Calculated properties

| crystal | space group | system | functional | remark | result | lab value |
|---|---|---|---|---|---|---|
| LiNbO3-type MgTiO3 | R3c | Sb substituting for Ti, 1 in 8 | DFT-r2SCAN | - | lattice parameter a 5.094 Å; c lattice constant 13.79 Å; average bond length at the dopant site (3 nearest neighbors) 2.000 Å; per-atom volume change ΔV/V0 1.460 % | - |
| PbClI | P3m1 | nanosheet, 1-layer-thick film | rev-vdW-DF2 | - | theoretical direct band gap 3.007 eV | - |
| SnPtS2Te2 | Pm | neutral S self-interstitial, 24-atom cell, chemical potentials of the pure elements | HSE06+D3(BJ) | doubtful: it includes the strain energy of another functional's geometry | formation enthalpy 0.43 eV | - |
| La6YSe8 | I4/mmm | - | vdW-DF | - | density of states within about 0.4 eV of the Fermi energy 0.543 states/eV per atom | - |
| Zn2SnGeN4 | Pc | - | AM05 | - | theoretical energy band gap 1.11 eV | - |
| Ir2Zn2B(100) | P4/mbm | 8.5 Å thick film | DFT-PBEsol | doubtful | density of states within about 0.2 eV of the Fermi energy 0.492 states/eV per atom | - |
| Cd2ZnS2Te(010) | Cm | 4.1 Å thick film | DFT-PBEsol | - | valence band maximum below the vacuum level 5.77 eV | - |
| GaAl2N3 | I-4m2 | - | HISS | - | theoretical energy band gap 5.16 eV | GaAl2N3 (alloy, P63mc): band gap = 4.87 eV (film, optical transmittance and reflectance) |
| L21 TaCo2Al | - | Zn-on-Co substitution, 1-in-16 replacement | PBEsol+DMFT | - | largest long-lived d-shell local moment in the paramagnetic state 0.563 Bohr magnetons; largest instantaneous d-shell magnetic moment 1.471 Bohr magnetons | - |
| Pt9AuCu2 | P4/mmm | - | DFT-r2SCAN | - | lattice parameter a 3.900 Å; c lattice constant 11.74 Å | - |
| Fe2CoNi2(0001) | R-3m | 10.1 Å thick film | LDA (VWN) | doubtful: it includes the strain energy of another functional's geometry | surface formation energy 2.25 J m-2 | - |
| MgY4Rh5 | P4/mmm | neutral Y vacancy (14-fold site), 40-atom cell, from the pure elements | DFT-PBEsol | doubtful | formation enthalpy 4.09 eV | - |
| GeSi7 | Pmm2 | - | DFT (LDA) | - | theoretical energy gap between occupied and unoccupied states 0.200 eV; theoretical largest Eg near the Fermi energy 0.292 eV | - |
| InAlN2 | Pmn21 | neutral N vacancy (site 2 of 4), 32-atom cell, from the pure elements | DFT-PBEsol | - | formation enthalpy 2.09 eV | - |
| GeSi3C | R-3m | - | DFT-HSE06 | doubtful: it includes the strain energy of another functional's geometry | ΔEf 0.42 eV atom⁻¹ | - |
| BaCuSe2 | P4/nmm | - | MACE-MPA-0 (machine-learned potential) | - | K0 43 GPa | - |
| HfTiSn | P-62m | - | DFT (LDA) | doubtful: it includes the strain energy of another functional's geometry | ΔEf -0.41 eV atom⁻¹ | - |
| CrFe3Ir4 | I4/mmm | (100) surface, 5.6 Å film | PBEsol+DMFT | - | largest long-lived d-shell local moment in the paramagnetic state 2.488 Bohr magnetons; largest instantaneous d-shell magnetic moment 3.100 Bohr magnetons | - |
| Cd4Zn3SeS6 | C2 | near configuration | DFT-HSE06 | - | lattice parameter a 5.699 Å; cell length b 40.43 Å; c lattice constant 5.700 Å; closest separation of the Se atom pair 3.915 Å | - |
| La2Au4Ga3Sb | P-4m2 | neutral Ga self-interstitial, 30-atom simulation cell | BLYP | - | density of states within about 0.4 eV of the Fermi energy 0.467 states/eV per atom | - |
| Hf3TaS2TeSe5 | Pm | - | rVV10 | - | density of states within about 0.4 eV of the Fermi energy 0.347 states/eV per atom; GH 22.58 GPa; isotropic Young's modulus in the Voigt–Reuss–Hill (VRH) scheme 55.45 GPa; frequency of the highest optical mode at Γ in the computed cell 289.3 cm^-1; E_mix (ref. Hf3TaS2Se6 and Hf3TaS2Te6, both P2/m) 10.15 meV per atom; Poisson's ratio νH in the Hill approximation 0.228 | - |
| 2H-WS2 | P63/mmc | nanosheet, 2 monolayers | HSE06@PBE | - | theoretical direct band gap 2.313 eV | WS2 (P63/mmc): smallest direct gap = 1.97 eV (roughly, as the A exciton's energy, at an unstated temperature, by spectroscopic ellipsometry, on exfoliated multilayer flakes) |
| Fe3PtNi4 | I4/mmm | - | DFT-r2SCAN | - | density of states within about 0.4 eV of the Fermi energy 0.612 states/eV per atom; near-EF spin polarization -56.30 %; maximum local spin moment 3.138 Bohr magnetons | - |
| Tl6SI4 | P4/mnc | neutral Tl vacancy (site 1 of 2), 44-atom cell | DD-r2SCANH | doubtful | M_tot per cell 1 Bohr magnetons | - |